{"compound": "rhombohedral MoS2", "system": "+0.75% shear deformation between [0001] and [11-20]", "lab value": "unstrained MoS2 (2H, P63/mmc): hole mass = 0.8 m_e (in the basal plane, 20 K, ARPES)", "method": "LDA", "harmonic mean of the directional hole effective masses [m_e]": 0.653, "strain energy per atom [meV atom⁻¹]": 0.073, "shear stress τ [GPa]": 0.194}
{"compound": "Sb2O3", "space_group": "Fd-3m", "lab value": "volume = 17.17 Å³/atom (diffraction)", "method": "r2SCAN+D4", "atomic volume [Å³ per atom]": 17}
{"compound": "cubic CdS2", "space_group": "#205", "system": "keeping the ZnS2 lattice", "method": "GGA-PBE", "lowest optical phonon frequency at Γ (imaginary shown as negative) [cm⁻¹]": 27.10}
{"compound": "ordered TiSe1.5S0.5", "system": "ultrathin sheet, +3% in-plane biaxial strain", "method": "HSE", "calculated minimum direct band gap [eV]": 1.711}
{"compound": "monoclinic EuZnAlP2", "space_group": "#11", "system": "uniaxial strain ε = +0.75% along [010]", "method": "SevenNet-0 (machine-learned potential)", "atomic volume [Å³ per atom]": 20}
{"compound": "orthorhombic NiCu4Al7", "space_group": "#47", "method": "MACE-MPA-0 (machine-learned potential)", "lowest optical phonon frequency at Γ (imaginary shown as negative) [cm⁻¹]": -78.82}
{"compound": "cubic Ti", "space_group": "#229", "system": "2 GPa", "method": "r²SCAN", "mean density of states in a window of roughly ±0.2 eV centred on E_F [states/eV per atom]": 2.164, "avg. Fermi velocity v_F [10⁵ m/s]": 3.071, "H − H(P6/mmm) [meV atom⁻¹]": 155.3}
{"compound": "Tb3Co11B4", "space_group": "P6/mmm", "method": "GGA-PBE", "formation energy from the elements [eV atom⁻¹]": -0.4}
{"compound": "NaLiTe2", "space_group": "P3m1", "method": "PBE+D3(BJ)-ATM", "remark": "doubtful", "mean density of states in a window of roughly ±0.2 eV centred on E_F [states/eV per atom]": 0.063}
{"compound": "tetragonal CdSiSb2", "space_group": "#123", "method": "PBE+SOC", "mean density of states in a window of roughly ±0.2 eV centred on E_F [states/eV per atom]": 0.469}
{"compound": "tetragonal KLiSnN2", "space_group": "#115", "system": "+1% (100) biaxial strain", "method": "r²SCAN", "atomic volume [Å³ per atom]": 17}
{"compound": "triclinic Zr3WO8", "space_group": "#1", "method": "GGA-PBE", "density ρ [g/cm3]": 6.964, "average nearest-neighbor distance [Å]": 2.067, "a-axis lattice constant [Å]": 5.125, "cell length b [Å]": 5.185, "c-axis length [Å]": 5.348, "⟨d⟩ from the Zr site to its 7 NNs [Å]": 2.172}
{"compound": "tetragonal Ti2Nb2CN3", "space_group": "#139", "system": "+1.2% shear deformation between [110] and [001]", "method": "LDA", "mean density of states in a window of roughly ±0.2 eV centred on E_F [states/eV per atom]": 0.407, "strain energy per atom [meV atom⁻¹]": 0.713, "shear stress τ [GPa]": 1.904}
{"compound": "rhombohedral Co3PtPd8Ni4", "space_group": "#160", "method": "GGA-PBE", "net magnetization [μB per atom]": 0.7}
{"compound": "rhombohedral TiNbS4", "space_group": "#166", "method": "LDA", "remark": "doubtful: it includes the strain energy of another functional's geometry", "formation energy from the elements [eV atom⁻¹]": -1.0}
{"compound": "orthorhombic ordered Hf0.125Ti0.875Si", "space_group": "#47", "system": "uniaxial strain ε = +1.6% along [010]", "method": "GGA-PBE", "mean density of states in a window of roughly ±0.4 eV centred on E_F [states/eV per atom]": 0.568}
{"compound": "Ba2TiSnO6", "space_group": "P4/mmm", "method": "B3LYP", "calculated band gap E_g [eV]": 4.4}
{"compound": "HfSnS2Se2", "system": "sheet", "method": "r²SCAN", "mean density of states in a window of roughly ±0.2 eV centred on E_F [states/eV per atom]": 0.103}
{"compound": "monoclinic Ca4PNbS8", "space_group": "#12", "method": "GGA-PBE", "compression modulus [GPa]": 54}
{"compound": "hexagonal MnS", "space_group": "#194", "system": "2.5 GPa", "method": "GGA-PBEsol", "remark": "doubtful", "mean density of states in a window of roughly ±0.2 eV centred on E_F [states/eV per atom]": 0.370}
{"compound": "tetragonal Li2HfVO4", "space_group": "#123", "method": "GGA-PBEsol", "formation energy from the elements [eV atom⁻¹]": -2.6}
{"compound": "hexagonal SiC", "space_group": "#194", "method": "MACE-MPA-0 (machine-learned potential)", "E − E(P63mc, form 1) [meV atom⁻¹]": 895.4}
{"compound": "trigonal S", "space_group": "#152", "lab value": "S (Fddd): Young's modulus = 19.5 GPa; S (orthorhombic, Fddd): shear modulus = 5.3 GPa (single crystal, 298 K, isotropic aggregate value)", "method": "PBE+D3", "G_VRH [GPa]": 8.19, "Hill-averaged Young's modulus [GPa]": 20.67, "single-crystal elastic constant C11 [GPa]": 12.63, "single-crystal elastic constant C12 [GPa]": 4.79, "single-crystal elastic constant C13 [GPa]": 8.94}
{"compound": "trigonal SrCeO3", "space_group": "#156", "system": "+1.6% (0001) biaxial strain", "method": "r²SCAN", "strain energy per atom [meV atom⁻¹]": 5.276, "mean in-plane stress (negative in compression) [GPa]": 3.581}
{"compound": "Ag3Cu2NiSn2", "space_group": "R3m", "system": "at 8 GPa", "method": "SevenNet-l3i5 (machine-learned potential)", "atomic volume [Å³ per atom]": 16}
{"compound": "delta-WN", "lab value": "formation enthalpy = -24.5 kJ/mol (δ, WC-type, 298 K)", "method": "GGA-PBE", "formation energy from the elements [eV atom⁻¹]": -0.1}
{"compound": "CoZrH3", "space_group": "Cmcm", "system": "no spin", "method": "rev-vdW-DF2", "atomic volume [Å³ per atom]": 8}
{"compound": "AuCuSn8", "space_group": "C222", "system": "-1% biaxial strain in the (001) plane", "method": "GGA-PBE", "calculated band gap E_g [eV]": 0.0}
{"compound": "tetragonal Be2RuPt", "space_group": "#123", "system": "8 GPa", "method": "r2SCAN+rVV10", "lowest optical phonon frequency at Γ (imaginary shown as negative) [cm⁻¹]": 122.4}
{"compound": "orthorhombic CeNiSi2", "space_group": "#63", "system": "-1% (001) biaxial strain", "lab value": "unstrained CeNiSi2 (Cmcm): band gap = 0 eV (a metal, no gap)", "method": "r²SCAN", "calculated band gap E_g [eV]": 0.0}
{"compound": "orthorhombic Si3Ge2Sn", "space_group": "#44", "method": "PET-OMAD-S (machine-learned potential)", "formation energy from the elements [eV atom⁻¹]": 0.1}
{"compound": "tetragonal ordered Zr0.25Ti0.75O2", "space_group": "#115", "system": "16 GPa", "method": "GGA-PBE", "remark": "doubtful", "harmonic mean of the directional hole effective masses [m_e]": 3.140}